First-principles data

Crystal  Symmetry  measured  Method  Volume [Å³ per atom]
LiHgB3O6  P21/c  -  DFT-HSE06  11.7
NaBeSi (sodium beryllium silicide)  P4/nmm  -  DFT-r2SCAN  17.1
Ti5Ru3  Im-3m  -  DFT-r2SCAN  14.9
ScCrB4 (scandium chromium boride)  Cmmm  -  DFT-r2SCAN  9.0
rock-salt ThN  -  volume 17.07 Å³/atom (diffraction)  DFT-PBE  17.3
Rb2TeO3  P-3  Rb2TeO3 (C2/m): volume 22.73 Å³/atom (diffraction)  DFT-r2SCAN  22.9
Li2ZnSi2 (lithium zinc silicide)  I41/amd  -  DFT-r2SCAN  14.8
SrCa7Pd2 intermetallic  Fm-3m  -  DFT-r2SCAN  37.4
Hg4(BF4)F  Cm  -  optB86b-vdW  20.2
PtZnAs (platinum zinc arsenide)  F-43m  -  DFT-r2SCAN  17.6
La4AsO4I  Cmmm  -  r²SCAN+rVV10  21.5
NaTl2ScBr6 (sodium thallium scandium bromide)  Fm-3m  -  DFT-r2SCAN  32.2
ilmenite-type MgGeO3  R-3  volume 9.67 Å³/atom (diffraction)  r²SCAN+rVV10  9.6
Ca3SnN (calcium tin nitride)  Pm-3m  -  DFT-r2SCAN  23.3
KNaTl2Te4  I422  -  r²SCAN+rVV10  32.7
ThFe2 intermetallic  Fd-3m  ThFe2 (I4/mmm): volume 26.69 Å³/atom (diffraction)  DFT-r2SCAN  17.4